{"formula": "chromium(III) chloride", "sg": "P3_212", "xc": "r²SCAN+rVV10", "magnetic moment [μB/atom]": 0.75, "experiment": "CrCl3 (R-3): saturation moment per atom 0.72 μB (in a saturating field, magnetometry)"}
{"formula": "Ta2Ru2PtCo3", "sg": "C2/m", "xc": "MACE-MPA-0 (machine-learned potential)", "lowest optical phonon at the zone centre (negative if imaginary) [cm⁻¹]": 39.45}
{"formula": "Na2Cd2CTe", "sg": "Pmm2", "xc": "PBEsol", "volume [Å³/atom]": 24.4}
{"formula": "Tl2Te5", "sg": "I4/m", "xc": "r²SCAN+D4", "lowest optical phonon at the zone centre (negative if imaginary) [cm⁻¹]": 24.44}
{"formula": "Co3Au3Sn2", "sg": "P-6m2", "case": "-1.5% biaxial strain in the (0001) plane", "xc": "PBEsol", "magnetic moment [μB/atom]": 0.38}
{"formula": "cubic perovskite NiAgF3", "sg": "Pm-3m", "xc": "r2SCAN", "remark": "doubtful", "bulk modulus [GPa]": 111}
{"formula": "ZnLa2O4", "sg": "I4/mmm", "xc": "PBEsol", "hole mass (harmonic mean over directions) [m_e]": 0.673}
{"formula": "ordered Ni3Ga0.5Al0.5", "sg": "P4/mmm", "case": "at 1.5 GPa", "xc": "PW91", "density of states within about 0.2 eV of the Fermi level [states/eV per atom]": 0.847, "spin polarisation near the Fermi level [%]": -42.08, "largest spin moment on one atom [μB]": 0.268}
{"formula": "W2Ti2Si3Ge", "sg": "Pm", "xc": "PBEsol", "formation energy [eV/atom]": -0.31}
{"formula": "Hf4InAlC2", "sg": "P-6m2", "xc": "PET-OMat-S (machine-learned potential)", "elastic constant C44 [GPa]": 82.82}
{"formula": "Hf8Al4CN3", "sg": "P-3m1", "xc": "PET-OMat-S (machine-learned potential)", "bulk modulus [GPa]": 146}
{"formula": "GeSi2N4", "sg": "Pm", "case": "+3% biaxial strain in the (001) plane", "xc": "PBEsol", "lattice constant a [Å]": 7.991, "lattice constant b [Å]": 3.056, "lattice constant c [Å]": 7.683, "density [g/cm³]": 3.821, "mean distance to the nearest neighbour [Å]": 1.770, "shortest distance from Ge to its first shell of neighbours [Å]": 1.821}
{"formula": "SnGeSi", "sg": "Pmm2", "case": "+1.5% uniaxial strain along [001], other dimensions held", "xc": "PBEsol", "computed band gap [eV]": 0.00}
{"formula": "Ga2AlNP2", "sg": "Imm2", "xc": "GW (G0W0@PBE)", "computed band gap [eV]": 1.07}
{"formula": "Zr3Si3N8", "sg": "R3", "case": "-2.4% biaxial strain in the (0001) plane", "xc": "PBEsol", "electron effective mass [m_e]": 1.19}
{"formula": "Ba5P4", "sg": "Pnma", "xc": "PBEsol", "computed band gap [eV]": 0.83}
{"formula": "ZnAl6SiN8", "sg": "Pm", "xc": "WC", "volume [Å³/atom]": 10.5}
{"formula": "BaCaHf2O6", "sg": "I-42m", "case": "at 4.5 GPa", "xc": "r²SCAN+D3(BJ)-ATM", "computed smallest direct gap [eV]": 4.792}
{"formula": "GeSiO4", "sg": "P-6m2", "xc": "PBEsol", "remark": "doubtful", "computed band gap [eV]": 3.85}
{"formula": "GaIn6P7", "sg": "R3m", "case": "-2.4% biaxial strain in the (0001) plane", "xc": "r2SCAN", "computed band gap [eV]": 1.03}
{"formula": "TaMoN", "sg": "P3m1", "case": "on the lattice of HfMoN", "xc": "WC", "density of states within about 0.2 eV of the Fermi level [states/eV per atom]": 0.665, "mean Fermi velocity [10⁵ m/s]": 5.096}
{"formula": "PdTi3Ge2Si2", "sg": "Pm", "xc": "PBE", "density of states within about 0.2 eV of the Fermi level [states/eV per atom]": 0.701}
{"formula": "PtSn4", "sg": "Ccce", "case": "+0.5% biaxial strain in the (001) plane", "xc": "rev-vdW-DF2", "volume [Å³/atom]": 24.3, "experiment": "unstrained PtSn4 (Ccce): volume 23.39 Å³/atom (diffraction)"}
{"formula": "ScLuAl2O6", "sg": "P2_1/c", "xc": "r2SCAN", "volume [Å³/atom]": 11.1}